{"formula": "Ga3Sc4Si5", "sg": "No. 8", "xc": "PBEsol", "remark": "doubtful", "formation energy referenced to the Cmcm phases of ScSi2 and ScGa2 [meV atom⁻¹]": 33.49}
{"formula": "MoZr2N", "sg": "C2/m", "xc": "PET-OMat-S (machine-learned potential)", "volume [Å³/atom]": 16.7}
{"formula": "ordered Sn0.5Ge1.5O3", "sg": "No. 146", "xc": "r²SCAN+rVV10", "density [g/cm^3]": 5.053, "⟨dNN⟩ [angstrom]": 1.933, "unit-cell edge length a [angstrom]": 5.032, "c-axis length [angstrom]": 19.44, "mean interatomic distance between tin and its 3 nearest neighbouring atoms [angstrom]": 2.045, "mean interatomic distance between germanium and its 3 nearest neighbouring atoms [angstrom]": 1.951}
{"formula": "Ge4PbC3", "sg": "No. 156", "xc": "GFN1-xTB (tight binding)", "lowest optical phonon frequency at Γ (imaginary shown as negative) [cm-1]": 46.87}
{"formula": "GaCo2Nb", "sg": "No. 139", "xc": "r2SCAN", "unit-cell edge length a [angstrom]": 4.189, "c-axis length [angstrom]": 5.921, "density [g/cm^3]": 8.963, "⟨dNN⟩ [angstrom]": 2.565, "mean interatomic distance between niobium and its 8 nearest neighbouring atoms [angstrom]": 2.565}
{"formula": "Sr4AsI5", "sg": "No. 12", "xc": "r2SCAN", "remark": "without LO-TO splitting", "maximum zone-center phonon frequency (no LO-TO splitting) [cm-1]": 158}
{"formula": "ordered In0.2Ga0.8P0.8Sb0.2", "sg": "No. 160", "xc": "r2SCAN", "volume [Å³/atom]": 22.9}
{"formula": "ZrAuGa2", "sg": "P4/mmm", "xc": "r2SCAN", "density [g/cm^3]": 10.17, "⟨dNN⟩ [angstrom]": 2.887, "unit-cell edge length a [angstrom]": 4.194, "c-axis length [angstrom]": 3.969, "avg. NN distance at the Ga site (12 neighbors) [angstrom]": 2.913}
{"formula": "AlTaF6", "sg": "No. 225", "xc": "WC", "remark": "doubtful", "CBM effective mass [m_0]": 3.75}
{"formula": "ordered Ga0.5Al0.5P0.25Sb0.75", "sg": "No. 156", "xc": "PET-MAD-S 1.6 (machine-learned potential)", "bulk modulus K [GPa]": 57}
{"formula": "ZrGe", "sg": "No. 63", "case": "under biaxial strain of +3% in the (001) plane", "xc": "SCAN", "volume [Å³/atom]": 19.3}
{"formula": "Ta2MnRu", "sg": "Fm-3m", "xc": "HSE06", "calculated energy band gap [eV]": 0.00}
{"formula": "SnSi5C6", "sg": "No. 25", "xc": "LDA", "volume [Å³/atom]": 11.0}
{"formula": "AgCuS2C2O6F6", "sg": "No. 146", "xc": "HSE06+D3(BJ)", "CBM effective mass [m_0]": 1.09}
{"formula": "ordered Zr0.5Ti0.5Se2", "sg": "No. 10", "case": "(100) in-plane biaxial strain of +3%, no out-of-plane cell relaxation", "xc": "HSE06+D3(BJ)", "remark": "doubtful", "calculated lowest direct bandgap [eV]": 0.457}
{"formula": "ordered Ba0.5Sr0.5Y2O4", "sg": "No. 216", "xc": "GAM", "volume [Å³/atom]": 17.7}
{"formula": "Mg3ZnSTe3", "sg": "R3m", "xc": "PBEsol", "hole effective mass (harmonic mean over directions) [m_0]": 0.337, "polycrystalline shear modulus in the Voigt-Reuss-Hill approximation [GPa]": 15.46, "polycrystalline Young's modulus (Hill) [GPa]": 41.38, "C11 [GPa]": 67.48, "C12 [GPa]": 31.23}
{"formula": "MgBa4Se5", "sg": "No. 166", "xc": "r2SCAN", "volume [Å³/atom]": 33.1}
{"formula": "WMoIrAl", "sg": "Pmmm", "xc": "r2SCAN", "formation enthalpy [eV per atom]": -0.30}
{"formula": "Sn4Ni", "sg": "No. 139", "case": "under biaxial strain of +1.2% in the (001) plane", "xc": "MACE-MPA-0 (machine-learned potential)", "strain energy [meV atom⁻¹]": 2.988, "avg. in-plane stress (+ = tension) [GPa]": 1.603}
{"formula": "AuCoSr2P", "sg": "No. 123", "xc": "LDA", "formation enthalpy [eV per atom]": -0.43}
{"formula": "PdV5", "sg": "No. 65", "case": "-1.5% uniaxial deformation along [001]", "xc": "PBEsol", "lowest optical phonon frequency at Γ (imaginary shown as negative) [cm-1]": 137.9}
{"formula": "ZnGeTe2", "sg": "No. 156", "xc": "rev-vdW-DF2", "volume [Å³/atom]": 28.5}
{"formula": "cadmoselite (CdSe)", "xc": "PBEsol", "remark": "doubtful", "c-axis lattice thermal conductivity at 300 K [W/m-K]": 8.470, "experiment": "thermal conductivity = 6.9 W/(m K) (hexagonal, single crystal, along c)"}
{"formula": "BaSi2", "sg": "P4332", "case": "+2% biaxial strain in the (111) plane", "xc": "HISS", "volume [Å³/atom]": 25.9, "experiment": "unstrained BaSi2 (P-3m1): volume = 25.20 Å³/atom (diffraction)"}
{"formula": "AlGaPdLa", "sg": "No. 160", "xc": "PBEsol", "formation enthalpy [eV per atom]": -0.72}
{"formula": "Ta2SrBa3O9", "sg": "No. 164", "case": "under biaxial strain of +1.2% in the (10-10) plane", "xc": "PBEsol", "remark": "without LO-TO splitting", "maximum zone-center phonon frequency (no LO-TO splitting) [cm-1]": 819}
{"formula": "ordered Hf0.75Zr0.25O2", "sg": "No. 6", "xc": "r²SCAN+D3(BJ)", "remark": "doubtful: it includes the strain energy of another functional's geometry", "formation enthalpy [eV per atom]": -3.73}
{"formula": "ordered In0.25Ga0.25Sc0.5N", "sg": "No. 160", "case": "at the lattice parameters of InGaAl2N4", "xc": "r²SCAN+rVV10+SOC", "calculated lowest direct bandgap [eV]": 2.182}
{"formula": "AlPtTi", "sg": "No. 194", "case": "+2.4% strain along [11-20], no Poisson relaxation", "xc": "rev-vdW-DF2", "density of states within about 0.2 eV of the Fermi energy [states/eV per atom]": 0.707}
{"formula": "Al2BP3", "sg": "No. 119", "case": "+2.25% shear, axes [001] and [110]", "xc": "PBEsol+D3(BJ)", "calculated energy band gap [eV]": 0.65}
{"formula": "SnPb2STe2", "sg": "No. 156", "case": "pressure: 1.5 GPa", "xc": "HISS", "volume [Å³/atom]": 29.9}